In experiments on Ta (Im-3m), the C44 is 82.55 GPa (cubic, single crystal, 298 K). Within PBE+rVV10L, Ta in Im-3m is found to have a single-crystal elastic constant C44 of 79.39 GPa.
Within PBEsol, ordered Sn0.5Ge0.5 in P3m1, trigonal is found to have a single-crystal elastic constant C44 of 22.90 GPa, a Poisson's ratio ν_H in the Hill approximation of 0.292, a Vickers hardness H_V from an empirical formula of 3.651 GPa, an isotropic aggregate V_P of 3.855 km/s, a S-wave velocity of the polycrystalline material of 2.088 km/s and an elastic-constant Debye temperature T_D of 226.7 K.
NbSi5C6 in P3m1, trigonal was studied in GFN1-xTB (tight binding) (remark: doubtful: the cell is unstable against strain in DFT), where its single-crystal elastic constant C44 equals 72.91 GPa.
When Cu (Fm-3m) is measured, the C44 is 75.4 GPa (cubic, single crystal, 298 K), the Poisson's ratio is 0.343 (A1 (fcc)), the longitudinal speed of sound is 4560 m/s, the transverse speed of sound is 2.27 km/s (298 K) and the Debye temperature is 343 K (calorimetric, low temperature). fcc copper was studied in revPBE, where its single-crystal elastic constant C44 equals 71.92 GPa, its Poisson's ratio ν_H in the Hill approximation equals 0.336, its isotropic aggregate V_P equals 4.693 km/s, its S-wave velocity of the polycrystalline material equals 2.334 km/s and its elastic-constant Debye temperature T_D equals 337.0 K.
Ni2Au3Al3 in P4mm, tetragonal was studied in MACE-MPA-0 (machine-learned potential), where its single-crystal elastic constant C44 equals 54.83 GPa.
In experiments on Ru (P63/mmc), the longitudinal speed of sound is 6530 m/s, the transverse speed of sound is 3668 m/s (polycrystal, 293 K) and the Debye temperature is 555 K (compiled low-temperature limit). In experiments on Ru (hcp, P63/mmc), the Poisson's ratio is 0.25. face-centered cubic ruthenium was studied in PBE, where its single-crystal elastic constant C44 equals 246.1 GPa, its Poisson's ratio ν_H in the Hill approximation equals 0.246, its isotropic aggregate V_P equals 6.793 km/s, its S-wave velocity of the polycrystalline material equals 3.941 km/s and its elastic-constant Debye temperature T_D equals 540.8 K.
PdPtNi2 in P4mm, tetragonal was studied in MACE-MPA-0 (machine-learned potential), where its single-crystal elastic constant C44 equals 107.0 GPa, its Poisson's ratio ν_H in the Hill approximation equals 0.331, its isotropic aggregate V_P equals 4.887 km/s, its S-wave velocity of the polycrystalline material equals 2.454 km/s and its elastic-constant Debye temperature T_D equals 345.3 K.
TiNbMo2 in Fm-3m was studied in PBEsol, where its single-crystal elastic constant C44 equals 33.97 GPa, its Poisson's ratio ν_H in the Hill approximation equals 0.394, its isotropic aggregate V_P equals 5.558 km/s, its S-wave velocity of the polycrystalline material equals 2.328 km/s and its elastic-constant Debye temperature T_D equals 312.6 K.